Computed values

HSE06 with spin-orbit coupling where it matters, averaged at 300 K, over all directions run on orthorhombic CdAsP (I2_12_12_1, no. 24) finished: average effective mass of holes with the HSE06 hybrid functional = 0.55 m_e
r²SCAN run on CoAl7Si8O28 (P1) (remark: the magnetic order is undecided) finished: maximum atomic magnetic moment μ_max = 2.82 Bohr magnetons, magnetization = 0.10 T, E(lowest non-FM order) − E(FM) = 0.0 meV per magnetic atom
r²SCAN run on rhombohedral Nd2Ga2Se (R-3m, no. 166) finished: G = 54 GPa, Young's modulus (Y) = 130 GPa
r²SCAN run on tetragonal HgZn4S5 (I-4, no. 82) finished: ε_elec from r2SCAN = 5.96
HSE run on tetragonal Ag2AlBSe4 (I-4, no. 82) finished: computed direct band gap = 2.40 eV, computed Eg (with SOC) = 2.35 eV
DD-RSH-CAM with spin-orbit coupling run on monoclinic Ag3InF6 (P2_1/c, no. 14) finished: computed band-gap energy = 5.4 eV
r²SCAN run on tetragonal Be5Te3Se2 (I-4m2, no. 119) finished: magnetic moment = 0.0 Bohr magnetons per atom
r2SCAN+rVV10 run on Cd2SnGeAs4 (I-4) finished: Wulff shape elongation = 1, flatness of the Wulff construction = 1.009, percentage of total facet area from the dominant form in the equilibrium morphology = 32 %, ⟨γ⟩_Wulff = 0.73 J/m², formation energy of a 5-nanometer particle = -0.004 eV atom⁻¹, equilibrium crystal shape (ECS) sphericity Ψ = 0.96
HSE06+D3 run on rhombohedral magnesium thioaluminate (R-3m, no. 166) finished: average volume per atom = 20 Å³/atom; vs experiment: MgAl2S4 (Pnma): volume 19.10 Å³/atom (diffraction)
r²SCAN run on elpasolite Rb2NaYF6, (100) facet, different surface termination finished: γ_surf = 0.5 J/m²
r²SCAN run on rhombohedral Ti3Ru4Si (R-3m, no. 166) (remark: 56% if the elements aren't told apart) finished: percentage of total facet area from the dominant form in the equilibrium morphology = 30.2 %
r2SCAN+U run on orthorhombic yttrium orthoferrite finished: formation enthalpy = -2.9 eV atom⁻¹
r²SCAN run on monoclinic Y2Ta3Ge4 (P2_1/c, no. 14), (100) facet finished: γ_surf = 1.4 J/m²
r2SCAN+rVV10 run on YTe (P63/mmc) finished: bulk modulus = 67 GPa; vs experiment: YTe (phase not stated): bulk modulus 67 GPa
r²SCAN run on orthorhombic La5Sb4Te (Immm, no. 71) finished: bulk modulus = 56 GPa
r2SCAN+rVV10 run on tetragonal AgCuCdSnSe4 (I-4, no. 82), (110) facet finished: γ_surf = 0.5 J/m²
r²SCAN run on InHf3N2 (P63/mmc), (10-10) surface finished: work function Φ = 3.4 eV
r²SCAN run on hexagonal Zr6CoIn2 (P-62m, no. 189) finished: average volume per atom = 22 Å³/atom
r²SCAN run on trigonal Hf3NbMn8 (P3m1, no. 156), non-spin-polarized finished: average volume per atom = 14 Å³/atom
r²SCAN run on triclinic KScHBP2O9 (P-1, no. 2) finished: average volume per atom = 12 Å³/atom; vs experiment: volume 11.97 Å³/atom (295 K, diffraction)
r²SCAN run on tetragonal SmPd2Ga2 (I4/mmm, no. 139) finished: formation enthalpy = -0.8 eV atom⁻¹
r2SCAN+rVV10 run on rhombohedral Zr2Te3 (R-3, no. 148) finished: average volume per atom = 28 Å³/atom
HSE run on monoclinic LiGe3AsTe5 (Cm, no. 8) finished: computed direct band gap = 0.61 eV, computed Eg (with SOC) = 0.38 eV
DD-r2SCANH with spin-orbit coupling run on chalcopyrite silver gallium selenide finished: computed band-gap energy = 1.5 eV; vs experiment: band gap 1.79 eV (single crystal, 80 K, optical absorption edge)